Computed values

Compound & Space group & System & Functional & Remark & Result & expt. \\
\hline
SrAl$_{2}$O$_{4}$ & #4 & $\mathrm{v_{O}}$ center, Wyckoff position 2a (0.34, 0.5, 0.33) & r²SCAN with HSE06 band edges & further charges may be stable & photoluminescence linewidth at room temperature for recombination of a conduction-band electron with the defect in charge state +1 0.75 eV & - \\
NbFe$_{4}$Ru (110) & #216 & outermost layer 2 Fe, subsurface NbFe$_{2}$Ru and, on the other side, outermost layer NbFe$_{2}$Ru, subsurface 2 Fe & r2SCAN & - & averaged surface energy E$_{surf}$ 2.54 J m⁻²; average isotropic surface stress (positive = tensile) 2.4 N/m & - \\
PdSeO$_{3}$ & #11 & $\mathrm{v_{O}}$ center, 4f position, fractional coordinates 0.3, 0.54, 0.29 & HSE06 & - & (-/0) CTL above the VBM 2.69 eV; (-/0) CTL below the CBM 0.15 eV & - \\
B1 MgO & - & ($\mathrm{B_{Mg}}$ + $\mathrm{B_{Mg}}$) complex & HSE06 & - & total magnetic moment in charge state +2 0 Bohr magnetons; total magnetic moment in charge state 0 0 Bohr magnetons; total magnetic moment in charge state -1 1 Bohr magnetons & - \\
MgSnO3 & R3c & (11-20) surface, ending in O over 2 O, from the bulk band edges & HSE06 & - & conduction band minimum below the vacuum level 4.9 eV & - \\
La$_{2}$Mo$_{3}$O$_{12}$ & #113 & - & r2SCAN & - & NN Mo–O separation 1.75 Å; NN La–O separation 2.38 Å & - \\
CsTmCdTe$_{3}$ (021) & #63 & outermost layer a half layer of Tm, subsurface Te, from the bulk band edges & HSE06 & 4f levels left out & VBM depth below vacuum 4.3 eV & - \\
cuprite (Cu$_{2}$O) & - & ($\mathrm{Na_{Cu}}$ + $\mathrm{v_{O}}$) complex & HSE06 & - & pair binding energy (Fermi level at the valence band maximum, isolated defects minus complex) -0.34 eV; pair binding energy (Fermi level in the middle of the gap, isolated defects minus complex) -0.34 eV; pair binding energy (Fermi level at the conduction band minimum, isolated defects minus complex) -0.34 eV; pair binding energy (neutral defects, isolated defects minus complex) -0.34 eV & - \\
CaBi2HfO6 & R3 & interstitial H & r²SCAN with HSE06 band edges & - & (-/+) CTL above the VBM 2.78 eV; (-/+) CTL below the CBM 1.51 eV & - \\
Mg$_{2}$GaSbN$_{4}$ & #31 & $\mathrm{Ga_{Mg}}$ center & HSE06 & - & (0/+) CTL above the VBM 2.61 eV; (0/+) CTL below the CBM 0.03 eV & - \\
cubic Hf3N4 & I-43d & - & r2SCAN & - & volume per atom 11 Å^3/atom & volume 10.75 Å³/atom (diffraction) \\
Sc$_{6}$MoO$_{12}$ & #148 & $\mathrm{Mo_{Sc}}$ center & r²SCAN with HSE06 band edges & further charges may be stable & number of unpaired electrons in the +3 charge state 0.00; number of unpaired electrons in the +2 charge state 1; number of unpaired electrons in the +1 charge state 2 & - \\
Nb$_{3}$VO$_{8}$ & #8 & - & r2SCAN & - & V atomic magnetic moment μ(V) 1.77 Bohr magnetons & - \\
ordered Ga$_{0.75}$Al$_{0.25}$Sb & #215 & $\mathrm{O_{Sb}}$ center & HSE06 & - & (-/+) CTL above the VBM 0.62 eV; (-/+) CTL below the CBM 0.44 eV & - \\
ordered CdTe$_{0.5}$Se$_{0.5}$ & #115 & $\mathrm{In_{Cd}}$ center, Δμ at the growth limit of lowest defect ΔH$_{f}$ & r²SCAN+rVV10 with HSE06 band edges & - & ΔH$_{f}$ (E$_{F}$ = E$_{VBM}$ + E$_{g}$/2) -0.23 eV & - \\
NiAs$_{2}$O$_{6}$ (0001) & #162 & outermost layer a half layer of Ni, subsurface 3 O, from the bulk band edges & r²SCAN+U & - & conduction band minimum below the vacuum level 3.5 eV & - \\
C & Fd-3m & Ge on C's site next to Ge on C's site & HSE06 & - & (0/+) CTL above the VBM 0.56 eV; (0/+) CTL below the CBM 4.75 eV & - \\
Ag$_{2}$Cd$_{3}$P$_{10}$ & #160 & $\mathrm{Ge_{P}}$ center, Wyckoff 3a (0, 0, 0.53), at the chemical potential limit that most favors the defect & r²SCAN with HSE06 band edges & - & ΔH$_{f}$ (E$_{F}$ = E$_{VBM}$ + E$_{g}$/2) 0.76 eV & - \\
orthorhombic Ba2SiO4 & Pnma & (101) surface, ending in 2 O over Ba, from the bulk band edges & r2SCAN & - & VBM depth below vacuum 5.1 eV & - \\
hexagonal Li$_{2}$O$_{2}$ (10-12) & #194 & outermost layer O, subsurface Li & r2SCAN & - & γ$_{surf}$ 1.1 J m⁻² & - \\
ZnS$_{0.511}$Te$_{0.489}$ & #216 & random substitutional alloy & r²SCAN+rVV10 & - & average first-neighbour Zn–Te interatomic distance 2.60 Å; average first-neighbour Zn–S interatomic distance 2.37 Å & - \\
ordered Hg$_{0.25}$Zn$_{0.75}$Te & #31 & vanadium at the Zn position, Wyckoff position 2a (0, 0.83, 0.5) & HSE06 & - & (0/+) CTL above the VBM 0.53 eV; (0/+) CTL below the CBM 1.11 eV & - \\
Na$_{2}$Cu$_{4}$S$_{3}$ & #12 & $\mathrm{v_{Na}}$ center, Wyckoff position 4i (0.31, 0, 0.16), at the chemical potential limit that most favours the defect & r²SCAN with HSE06 band edges & - & E$_{f}$(q = 0, E$_{F}$ = E$_{VBM}$) 0.51 eV; E$_{f}$(q = -1, E$_{F}$ = E$_{VBM}$) 0.55 eV & - \\
MgAl7 & Fm-3m & (100) surface, ending in MgAl3 over 4 Al and, on the other side, ending in 4 Al over MgAl3 & r2SCAN & - & averaged surface energy E$_{surf}$ 1.04 J m⁻²; average isotropic surface stress (positive = tensile) 1.5 N/m & - \\